{"compound": "lanthanum(III) oxide", "space_group": "R-3c", "method": "r2SCAN meta-GGA", "electric field gradient Vzz at La [×10²¹ V/m²]": 12.3, "quadrupole asymmetry parameter for lanthanum": 0.00, "absolute value of the nuclear quadrupole coupling constant of lanthanum [MHz]": 61.2, "highest nuclear quadrupole resonance frequency of lanthanum [MHz]": 13.1, "electric field gradient Vzz at O [×10²¹ V/m²]": -1.08, "quadrupole asymmetry parameter for oxygen": 0.87, "measured": "La2O3 (P-3m1): quadrupole coupling = 59 MHz (for La, for ¹³⁹La, by nuclear magnetic resonance, on a powder)"}
{"compound": "RbRa2IO6", "space_group": "R-3", "method": "r2SCAN meta-GGA", "electric field gradient Vzz at I [×10²¹ V/m²]": -0.048, "quadrupole asymmetry parameter for iodine": 0.00, "absolute value of the nuclear quadrupole coupling constant of iodine [MHz]": 0.802, "highest nuclear quadrupole resonance frequency of iodine [MHz]": 0.241, "electric field gradient Vzz at O [×10²¹ V/m²]": 13.3, "quadrupole asymmetry parameter for oxygen": 0.09}
{"compound": "Sc2MgAl", "space_group": "P4/mmm", "method": "r2SCAN meta-GGA", "electric field gradient Vzz at Sc [×10²¹ V/m²]": 0.41, "quadrupole asymmetry parameter for scandium": 0.00, "absolute value of the nuclear quadrupole coupling constant of scandium [MHz]": 2.19, "highest nuclear quadrupole resonance frequency of scandium [MHz]": 0.469, "electric field gradient Vzz at Mg [×10²¹ V/m²]": -0.72, "quadrupole asymmetry parameter for magnesium": 0.00}
{"compound": "TaMnAl2", "space_group": "P4mm", "method": "r2SCAN meta-GGA", "electric field gradient Vzz at Ta [×10²¹ V/m²]": 15.2, "quadrupole asymmetry parameter for tantalum": 0.00, "absolute value of the nuclear quadrupole coupling constant of tantalum [MHz]": 1163, "highest nuclear quadrupole resonance frequency of tantalum [MHz]": 249, "electric field gradient Vzz at Mn [×10²¹ V/m²]": -1.86, "quadrupole asymmetry parameter for manganese": 0.00}
{"compound": "ordered K0.5Na0.5BaI3", "space_group": "R3", "method": "r2SCAN+rVV10", "electric field gradient Vzz at K [×10²¹ V/m²]": 0.36, "quadrupole asymmetry parameter for potassium": 0.00, "absolute value of the nuclear quadrupole coupling constant of potassium [MHz]": 0.530, "highest nuclear quadrupole resonance frequency of potassium [MHz]": 0.265, "electric field gradient Vzz at Na [×10²¹ V/m²]": 0.03, "quadrupole asymmetry parameter for sodium": 0.00}
{"compound": "SrRhTeO6", "space_group": "P-31c", "method": "r2SCAN meta-GGA", "electric field gradient Vzz at Sr [×10²¹ V/m²]": -5.48, "quadrupole asymmetry parameter for strontium": 0.41, "absolute value of the nuclear quadrupole coupling constant of strontium [MHz]": 40.4, "highest nuclear quadrupole resonance frequency of strontium [MHz]": 6.65, "electric field gradient Vzz at Rh [×10²¹ V/m²]": -18.4, "quadrupole asymmetry parameter for rhodium": 0.23}
{"compound": "CaPd2B", "space_group": "P6222", "method": "r2SCAN meta-GGA", "electric field gradient Vzz at Ca [×10²¹ V/m²]": -0.99, "quadrupole asymmetry parameter for calcium": 0.26, "absolute value of the nuclear quadrupole coupling constant of calcium [MHz]": 0.973, "highest nuclear quadrupole resonance frequency of calcium [MHz]": 0.207, "electric field gradient Vzz at Pd [×10²¹ V/m²]": 6.99, "quadrupole asymmetry parameter for palladium": 0.85}
{"compound": "YRuGa3", "space_group": "Pm-3m", "method": "r2SCAN meta-GGA", "electric field gradient Vzz at Y [×10²¹ V/m²]": 8.57, "quadrupole asymmetry parameter for yttrium": 0.00, "electric field gradient Vzz at Ru [×10²¹ V/m²]": 2.90, "quadrupole asymmetry parameter for ruthenium": 0.00, "absolute value of the nuclear quadrupole coupling constant of ruthenium [MHz]": 32.2, "highest nuclear quadrupole resonance frequency of ruthenium [MHz]": 9.67}
{"compound": "MnScInBr6", "space_group": "P312", "method": "r2SCAN+U+rVV10", "electric field gradient Vzz at Br [×10²¹ V/m²]": -13.3, "quadrupole asymmetry parameter for bromine": 0.17, "absolute value of the nuclear quadrupole coupling constant of bromine [MHz]": 99.1, "highest nuclear quadrupole resonance frequency of bromine [MHz]": 49.8}
{"compound": "BaAc2Tl3", "space_group": "P4/mmm", "method": "r2SCAN meta-GGA", "electric field gradient Vzz at Ba [×10²¹ V/m²]": -3.28, "quadrupole asymmetry parameter for barium": 0.00, "absolute value of the nuclear quadrupole coupling constant of barium [MHz]": 18.7, "highest nuclear quadrupole resonance frequency of barium [MHz]": 9.36, "electric field gradient Vzz at Ac [×10²¹ V/m²]": 5.53, "quadrupole asymmetry parameter for actinium": 0.00}
{"compound": "VCoIr2", "space_group": "P4/mmm", "method": "r2SCAN meta-GGA", "electric field gradient Vzz at V [×10²¹ V/m²]": -1.82, "quadrupole asymmetry parameter for vanadium": 0.00, "absolute value of the nuclear quadrupole coupling constant of vanadium [MHz]": 2.29, "highest nuclear quadrupole resonance frequency of vanadium [MHz]": 0.491, "electric field gradient Vzz at Co [×10²¹ V/m²]": -3.19, "quadrupole asymmetry parameter for cobalt": 0.00}
{"compound": "Hf6Cu7Zn16", "space_group": "Fm-3m", "method": "r2SCAN meta-GGA", "electric field gradient Vzz at Hf [×10²¹ V/m²]": 20.6, "quadrupole asymmetry parameter for hafnium": 0.00, "absolute value of the nuclear quadrupole coupling constant of hafnium [MHz]": 1677, "highest nuclear quadrupole resonance frequency of hafnium [MHz]": 359}